Within DFT-LDA, an isolated sheet of HfO2 is found to have a theoretical Eg of 4.73 eV.
monoclinic Sc2InAl2N5 (space group C2/c) was studied in r2SCAN meta-GGA, where its D_calc equals 5.194 g/cc, its average nearest-neighbor distance equals 2.097 Å, its cell parameter a equals 5.327 Å, its unit-cell edge length b equals 15.62 Å, its unit-cell edge length c equals 5.330 Å and its lattice angle β of the conventional cell equals 108.6 degrees.
cubic Mn (space group Im-3m) was studied in optB88-vdW (remark: not the ground state), where its volume per atom equals 10.8 A^3/atom. As measured, Mn (I-43m) has a volume of 12.21 Å³/atom (298 K, diffraction).
Within revPBE, pyrite IrO2 is found to have a volume per atom of 10.0 A^3/atom. As measured, IrO2 (P42/mnm) has a volume of 10.68 Å³/atom (diffraction).
Sr4Mn6MoO16 (space group I-43m) was studied in PBE+U, where its formation energy from the elements equals -2.34 eV per atom.
Within DFT (PBE), B1 AgBr is found to have a volume per atom of 24.9 A^3/atom. When it is measured, the volume is 24.04 Å³/atom (diffraction).
Within revTPSS, YSc4N5 (space group R-3m) is found to have a theoretical Eg of 0.00 eV.
cubic SnS2 (space group Fd-3m) (uniaxial [110] strain of +2%, laterally clamped) was studied in PET-MAD-S 1.6 (machine-learned potential), where its strain energy equals 2.484 meV per atom and its uniaxial stress (+ tensile, − compressive) equals 1.673 GPa.
Within DFT (PBEsol), layered perovskite Sr2MoO4 (space group I4/mmm) (at 3 GPa) is found to have a volumetric strain of -1.911 %.
Within DFT-LDA, orthorhombic ZrGeO4 (space group Cmmm) (+2% uniaxial deformation along [100]) is found to have a strain energy of 4.535 meV per atom and a uniaxial stress (+ tensile, − compressive) of 6.678 GPa.
orthorhombic MgZnSiO4 (space group I212121) (+1.5% shear deformation between [010] and [100]) was studied in PBEsol+D3, where its theoretical Eg equals 3.43 eV.
Within r2SCAN meta-GGA, orthorhombic Nb2MnSi6 (space group C222) is found to have an electronic DOS in a window of about ±0.2 eV centered on the Fermi energy of 0.240 states/eV per atom, a spin polarization around the Fermi energy of -40.47 % and a largest local magnetic moment (spin contribution) of 1.807 μ_B.
NaScSe2O6 (space group Pnma) (+6.75% shear strain between [010] and [100]) was studied in DFT-LDA, where its theoretical Eg equals 3.66 eV. Measurements on unstrained NaScSe2O6 (Pnma) find an optical gap of 5.5 eV (298 K, UV-vis diffuse reflectance).
Within WC, TiMo (space group Cmmm) (+2.25% shear strain between [100] and [010]) is found to have an electronic DOS in a window of about ±0.2 eV centered on the Fermi energy of 1.143 states/eV per atom and a ⟨vF⟩ of 4.631 10⁵ m/s.
Within DFT (PBEsol), TaNbO4 (space group Pmmm) (+1% uniaxial strain along [010], other dimensions held) is found to have an electronic DOS in a window of about ±0.4 eV centered on the Fermi energy of 0.428 states/eV per atom, a strain energy of 1.844 meV per atom and a uniaxial stress (+ tensile, − compressive) of 5.488 GPa.
Within PBE+D3(BJ), trigonal ordered TiS1.5Se0.5 (space group P3m1) is found to have a volume per atom of 19.0 A^3/atom.